Ga1 Ge1 Th1 (space group P6̄m2) / DFT (PBEsol) / volume: 21.6 Å³ per atom
F3 K1 O9 Ta4 (space group P2₁3) / r2SCAN meta-GGA / volume: 17.4 Å³ per atom
ordered Na₀.₅Li₀.₅I (space group I4̄2d) / r2SCAN meta-GGA / volume: 38.2 Å³ per atom
Cl2 O3 Se1 Zn2 (space group P2₁/c) / r2SCAN+rVV10 / volume: 18.1 Å³ per atom [lab value: volume 18.55 Å³/atom (123 K, diffraction)]